Simulation summary

* zirconium selenide ZrSe3 (space group No. 11): r2SCAN0 lattice constant a 5.483 Å, lattice constant b 3.765 Å, lattice constant c 9.731 Å, cell angle β 97.71 degrees [measured: a = 5.411, b = 3.749, c = 9.44 Å (on the paper's own axes)]
* tetragonal Mn2Sb (space group P4/nmm): B3LYP spin moment of Mn 4.50 μB [measured: ordered moment 3.9 μB (for Mn, site II, neutron diffraction)]
* chalcopyrite GaCuSe2: revPBE volume 23.3 Å³/atom [measured: volume 21.76 Å³/atom (293 K, diffraction)]
* tantalum nickel sulfide Ta2NiS5 (space group No. 63): r2SCAN0 formation energy -1.12 eV/atom
* BaSm2Ti4O12 (space group Pm): r2SCANh (remark: 4f levels left out) computed band gap 3.54 eV
* pyrite FeS2 (space group No. 205): PBE+D3 electronic permittivity 19.9 [measured: electronic permittivity 19.8 (298 K)]
* α-MoNa2O4: B3LYP computed band gap 6.30 eV [measured: optical gap 4.57 eV (absorption edge from [F(R)hv]^2 plot, UV-Vis diffuse reflectance)]
* AlB2-type TiB2 (space group No. 191): r2SCAN+D3 bulk modulus 268 GPa [measured: bulk modulus 247.5 GPa]
* zincospiroffite (Zn2Te3O8): r2SCANh volume 14.7 Å³/atom [measured: volume 14.82 Å³/atom (diffraction)]
* Mn5Si3O12 (space group Ia-3d): revPBE+D3 (remark: D3 may have made this false) spin moment of Mn 4.29 μB
* chromium gallium carbide Cr2GaC (space group No. 194): PBE0 (remark: in its own antiferromagnetic order) magnetic moment 0.00 μB/atom
* cubic BaTiO3 (space group Pm-3m): RPBE formation energy -2.89 eV/atom [measured: BaTiO3 (P4mm): formation enthalpy -3.414 eV/atom (298 K)]
* ZnTe (space group F-43m): vdW-DF3-opt2 TO phonon at Γ 175 cm⁻¹ [measured: zone-centre TO phonon 179 cm⁻¹ (zincblende, 298 K, Raman scattering)]
* EuBiW2O9 (space group Pnma): DFT-r2SCAN lattice constant a 32.385 Å, lattice constant b 5.664 Å, lattice constant c 3.994 Å [measured: a = 32.295, b = 5.652, c = 3.985 Å (293 K, diffraction, on the paper's own axes)]
* orthorhombic CoP: BLYP spin moment of Co 0.00 μB
* EuTiO3 (space group Pm-3m): BEEF-vdW magnetic moment 1.39 μB/atom [measured: EuTiO3 (I4/mcm): saturation moment per atom 1.386 μB (powder, in a saturating field, 1.3 K, saturation magnetisation above 1.4 T)]
* zircon-type VYbO4: r2SCAN+rVV10 spin moment of Yb 0.97 μB
* D024 Ni3Ti: r2SCAN+D4 bulk modulus 219 GPa
* platinum telluride PtTe (space group No. 166): r2SCAN+D4 volume 23.0 Å³/atom [measured: volume 22.65 Å³/atom (diffraction)]
* delta-Y2S3 (space group P21/m): PBE0 lattice constant a 10.180 Å, lattice constant b 4.029 Å, lattice constant c 17.585 Å, cell angle β 98.63 degrees
* cubic Laves phase LaAl2 (space group Fd-3m): rev-vdW-DF2 bulk modulus 69 GPa [measured: bulk modulus 69 GPa]
* Ca3Fe2Si3O12 (space group Ia-3d): DFT-HSE06 (remark: in its own antiferromagnetic order) magnetic moment 0.00 μB/atom
* BaIrO3 (space group Pm-3m): r2SCANh formation energy -1.69 eV/atom
* rock-salt ThN (space group Fm-3m): RPBE formation energy -1.39 eV/atom [measured: formation enthalpy -93.5 kcal/mol (single crystal, 298 K)]
* cadmium oxide CdO (space group No. 225): r2SCAN+D3 (remark: of the electrons alone, at long wavelengths) refractive index 2.40, birefringence 0.000 [measured: refractive index 2.49 (NaCl type, average over various wavelengths)]
* scandium chromium oxide Sc3CrO6 (space group No. 148): AM05 spin moment of Cr 2.36 μB
* rhombohedral Bi2Te3 (space group R-3m): revPBE (remark: it relaxed far from the starting structure; from a calculation that gave no moduli) elastic constant C11 36.5 GPa, elastic constant C12 8.3 GPa, elastic constant C13 -0.1 GPa, elastic constant C33 0.1 GPa, elastic constant C44 0.0 GPa, elastic constant C66 14.1 GPa [measured: C11 68.5 GPa (280 K, ultrasound), C12 21.8 GPa (280 K, ultrasound), C13 27.04 GPa (single crystal, 300 K), C33 47.68 GPa (single crystal, 300 K), C44 25 GPa (Brillouin scattering near the c axis), C66 23.35 GPa (single crystal, 300 K, sound velocity)]
* zinc-blende CdS: BLYP lattice constant a 6.038 Å [measured: a = 5.832 Å (cubic, 300 K)]
* CeNi2Al3 intermetallic (space group No. 191): HSE06+D3 formation energy -0.68 eV/atom
* SrFe2As2 (space group I4/mmm): RPBE (remark: without LO-TO splitting) highest zone-center phonon 257 cm-1 [measured: highest zone-centre phonon 264 cm⁻¹ (tetragonal ThCr2Si2 type, 300 K, polarized Raman scattering)]
* Nb2CAs MAX phase (space group P63/mmc): r2SCAN-L volume 14.5 Å³/atom
* α-MoSi2 (space group No. 139): optB86b-vdW volume 13.5 Å³/atom [measured: volume 13.42 Å³/atom (diffraction)]